Within HSE06@PBE, beta-AlGaO3 is found to have a computed electronic band gap of 5.06 eV. In experiments on AlGaO3 (alloy, R-3c), the band gap is 6.45 eV (film, XPS energy-loss onset).

The (010) facet of rammelsbergite (NiAs2) (11.5-Å-thick slab) was studied in DFT-PBEsol, where its density of states N(E) averaged over approximately E_F ± 0.2 eV equals 0.481 states/eV per atom.

Within DFT (LDA), a 2D form of GeSb2Se4 (R3m) (number of layers: 2) is found to have a cleavage energy of 0.48 J/m^2.

ZnFeTe2 (P-3m1) was studied in PET-OMat-S (machine-learned potential), where its V/N equals 20.2 Å³/atom.

Ga6AsP2Sb3 (P31m) was studied in PET-OMat-S (machine-learned potential), where its bulk elastic modulus equals 54 GPa.

Va_O⁰ (site 1 of 2) in NbO2 (I4_1/a) (24-atom supercell) was studied in DFT-PBE, where its computed highest occupied to lowest unoccupied eigenvalue gap equals 0.000 eV.

The (11-20) facet of LaCu2 (P6/mmm) (6.4-Å-thick slab) was studied in PBE+D4 (remark: doubtful: it includes the strain energy of another functional's geometry), where its specific surface energy equals 1.44 J/m^2.

The (010) surface of Ti2CN (C2/m) (7.5 Å film) was studied in DFT (r2SCAN), where its work function φ equals 3.51 eV.

Within DFT-PBEsol, In2GaTe2Se (P3m1) is found to have a density of states N(E) averaged over approximately E_F ± 0.4 eV of 0.404 states/eV per atom.

Within DFT-PBE, the (010) surface of W4Mo (Fmmm) (4.5 Å film) is found to have a work function φ of 4.57 eV.

Within DFT-PBE, TaNb2Co8Al (Cm) is found to have a mass density of 9.732 g/cc, a mean nearest-neighbor separation of 2.481 Å, a lattice parameter along the a axis of 8.817 Å, a unit-cell parameter b of 5.334 Å, a c-axis length of 6.799 Å and a ∠(a, c) of the conventional cell of 112.6 degrees.

The (100) facet of In2GaNAs2 (Imm2) (3.9-Å-thick slab) was studied in DFT-PBE, where its CBM depth below vacuum equals 3.80 eV.

Within HSE06@PBE, 3R-WS2 is found to have a computed electronic band gap of 1.38 eV. In the lab, it shows an optical gap of 2.07 eV (3R).

Within PET-OMat-S (machine-learned potential), Al_Sn in HfNiSn half-Heusler (sublattice concentration 1/8) is found to have a substitution energy E_sub of 0.33 eV.

The (010) facet of PtNiGe2 (Pmc2_1) (6.0-Å-thick slab) was studied in MACE-MPA-0 (machine-learned potential), where its specific surface energy equals 1.33 J/m^2.

Va_Zn⁰ (site 3 of 3) in ordered ZnS0.6Te0.4 (C2) (40-atom supercell) was studied in DFT (r2SCAN), where its computed maximum bandgap in the neighbourhood of the Fermi energy equals 1.131 eV and its computed highest occupied to lowest unoccupied eigenvalue gap equals 1.131 eV.

Within TPSS, Ge_N (next to 3 Al and 1 In) in Sc2InAl3N6 (P31m) (sublattice concentration 1/18) (remark: doubtful: it includes the strain energy of another functional's geometry) is found to have a substitution energy E_sub of 4.45 eV.

rhombohedral LiNbO3 (R3c) was studied in revTPSS, where its computed electronic band gap equals 3.52 eV. When it is measured, the band gap is 4.0 eV (approximate).

ordered Cd0.5Hg0.5Te (P3m1) was studied in DFT-PBE, where its lattice parameter along the a axis equals 4.679 Å, its c-axis length equals 7.670 Å, its mass density equals 6.490 g/cc, its mean nearest-neighbor separation equals 2.865 Å and its shortest nearest-neighbor distance equals 2.861 Å.

Si8GeC3 (Pm) was studied in GFN1-xTB (tight binding), where its computed electronic band gap equals 0.00 eV.

Within DFT (LDA), Pb_Ag in AgBiMo2O8 (I-4) (sublattice concentration 1/4) is found to have a computed maximum bandgap in the neighbourhood of the Fermi energy of 1.893 eV and a computed highest occupied to lowest unoccupied eigenvalue gap of 0.000 eV.

Ga2CS (R3m) was studied in HSE06@PBE, where its computed electronic band gap equals 1.75 eV.

ordered Cd0.25Mg0.25Zn0.5S0.75Se0.25 (Cm) was studied in PET-OMAD-S (machine-learned potential), where its G_Hill equals 22.70 GPa, its E_VRH equals 60.81 GPa, its highest phonon frequency at q = 0 for the cell used in the calculation equals 344.7 1/cm, its energy of mixing ΔE_mix (reference states: CdZn3S3Se and CdMg3S3Se, both in space group R3m) equals 4.632 meV per atom, its Poisson's ratio from the Hill-averaged bulk and shear moduli equals 0.339 and its longitudinal acoustic velocity (polycrystalline average) equals 4.737 km/s.

The (100) facet of Sc2Ni2Sn (P4/mbm) (3.5-Å-thick slab) was studied in DFT (r2SCAN), where its density of states N(E) averaged over approximately E_F ± 0.2 eV equals 0.549 states/eV per atom.